Calculated properties

We ran HSE06 on CMgN₂ (R3̄m, #166) (-1.5% equibiaxial strain in (112̄0), other strain components zero) (remark: doubtful) and found that its electron effective mass m* is 0.87 m_e.
We ran SevenNet-0 (machine-learned potential) on NiInSn (R3m) (remark: without LO-TO splitting) and found that its top zone-centre optical mode is 174 cm^-1.
When Hf₂MnSn₂Zr₄ (Amm2, #38) is calculated with PBEsol, the compression modulus is 117 GPa.
We ran PBEsol on HfTa4Fe (C2/m) and found that its minimum optical phonon frequency ω_min at the Γ point (imaginary modes negative) is 92.27 cm^-1.
We ran r2SCAN+rVV10 on S₇SnY₄ (P3̄m1, #164) (P = 0.5 GPa) and found that its unit-cell parameter a is 4.008 Å, its c lattice constant is 21.47 Å, its theoretical density is 3.885 g/cm3, its mean nearest-neighbour (NN) spacing is 2.710 Å, its minimum distance from S to its nearest neighbors is 2.614 Å and its distance from S to its farthest first-shell neighbor is 2.917 Å.
We ran PET-OMat-S (machine-learned potential) on FeCo4Pt (P6/mmm) and found that its elastic modulus C44 is 44.18 GPa, its VRH Poisson's ratio is 0.321, its polycrystalline P-wave velocity is 4.984 km/s, its transverse sound velocity vt of the polycrystalline aggregate is 2.560 km/s and its Debye temperature from elastic wave velocities is 372.5 K.
We ran HSEsol on InSbS2 (R3m) and found that its calculated band gap is 0.71 eV.
We ran r2SCAN+D3(BJ) on GeS₂ (P4₂/nmc, #137) and found that its electron effective mass m* is 0.24 m_e.
We ran SevenNet-l3i5 (machine-learned potential) on CoNiPt2 (P-6m2) (remark: without LO-TO splitting) and found that its top zone-centre optical mode is 268 cm^-1.
We ran PBEsol on CoFe₂MnNi₂ (P2/m, #10) (lattice parameters set to MnCoPt₂Ni₂ values) and found that its spin polarization ratio near the Fermi energy is -52.13 % and its maximum local spin moment is 3.228 μ_B.
When zinc-blende GaSb (F-43m) (-2.4% biaxial strain in the (001) plane) is calculated with LDA, the minimum optical phonon frequency ω_min at the Γ point (imaginary modes negative) is 237.7 cm^-1.
We ran rev-vdW-DF2 on Mn2Fe5Co (P4mm) and found that its net magnetization is 1.85 μB/atom.
When Ag₂S₂Sr (P3̄m1, #164) is calculated with PET-OMAD-S (machine-learned potential), the elastic modulus C44 is 22.17 GPa, the VRH Poisson's ratio is 0.328, the polycrystalline P-wave velocity is 4.089 km/s, the transverse sound velocity vt of the polycrystalline aggregate is 2.070 km/s and the Debye temperature from elastic wave velocities is 249.4 K.
We ran LDA+U on AlCu₂GaO₂Se₂ (C2, #5) and found that its D(E) averaged from about 0.2 eV below to about 0.2 eV above EF is 0.024 states/eV per atom.
We ran rev-vdW-DF2 on SeO2 (P212121) (+2.4% shear strain between [100] and [001]) and found that its E_strained − E_unstrained is 0.462 meV per atom and its shearing stress is 0.420 GPa.
When Li3Ga (Fm-3m) is calculated with LAK (remark: doubtful: it includes the strain energy of another functional's geometry), the heat of formation is -0.18 eV/atom.
When C₂Fe₂Sm (I4/mmm, #139) is calculated with PET-OMat-S (machine-learned potential), the atomic volume is 11.8 A^3/atom.
Measurements on BrCu (F-43m) find a longitudinal speed of sound of 3.33 km/s (single crystal, low temperature, resonant Brillouin scattering) and a Debye temperature of 163 K (from elastic constants, from the elastic constants measured by Hanson et al.). When zinc blende BrCu is calculated with PBEsol, the VRH Poisson's ratio is 0.397, the polycrystalline P-wave velocity is 3.612 km/s, the transverse sound velocity vt of the polycrystalline aggregate is 1.495 km/s and the Debye temperature from elastic wave velocities is 179.5 K.
When FeI₄Li (P2/m, #10) (without spin polarization) is calculated with MS1, the D(E) averaged from about 0.4 eV below to about 0.4 eV above EF is 1.070 states/eV per atom.
When Nb3MoAl4 (P-1) is calculated with r2SCAN (remark: doubtful: it includes the strain energy of another functional's geometry), the E − E(I4mm ordering) is 1.892 meV per atom.
When Ca₂Ru₂Zn (Immm, #71) is calculated with r2SCAN, the D(E) averaged from about 0.2 eV below to about 0.2 eV above EF is 0.355 states/eV per atom.
We ran r2SCAN on Ir₃La₂MnP₄ (P4̄m2, #115) and found that its elastic modulus C33 is 255.7 GPa, its elastic modulus C44 is 90.34 GPa, its VRH Poisson's ratio is 0.283, its polycrystalline P-wave velocity is 5.272 km/s, its transverse sound velocity vt of the polycrystalline aggregate is 2.902 km/s and its Debye temperature from elastic wave velocities is 376.1 K.
When Al₃C₄Mo (R3̄m, #166) (lattice parameters set to Ti₃MoC₄ values) is calculated with HSE06, the D(E) averaged from about 0.2 eV below to about 0.2 eV above EF is 0.285 states/eV per atom.
When Sr3MnN3 (P63/m) (+1% biaxial strain in the (0001) plane) is calculated with r2SCAN, the net magnetization is 0.17 μB/atom.
We ran r2SCAN+D3(BJ) on C10H10Cl2CdN6O2 (P-1) and found that its atomic volume is 10.6 A^3/atom.
When H₆Sr₂Zn (I4/mmm, #139) is calculated with PBEsol, the hole effective mass (harmonic mean over directions) is 0.247 m_e.
When Sn3Si (Imm2) is calculated with PBEsol, the calculated band gap is 0.00 eV.
We ran PBEsol+SOC on CrPbPt₆ (P4/mmm, #123) and found that its D(E) averaged from about 0.2 eV below to about 0.2 eV above EF is 0.990 states/eV per atom, its maximum local spin moment is 2.637 μ_B and its largest single-atom μ_orb (magnitude) is 0.196 μ_B.
We ran PBEsol on CoRu2Pd (P4/mmm) (remark: without LO-TO splitting) and found that its top zone-centre optical mode is 238 cm^-1.
We ran r2SCAN on CoFe₂Si (Fm3̄m, #225) (remark: doubtful) and found that its heat of formation is -0.14 eV/atom.
When Cr₇HfMo₄Ta₂V₂ (I4̄2m, #121) is calculated with HLE17, the D(E) averaged from about 0.4 eV below to about 0.4 eV above EF is 0.893 states/eV per atom.
When Ni₅Os₄ (I4/mmm, #139) is calculated with HSE06, the heat of formation is 0.33 eV/atom.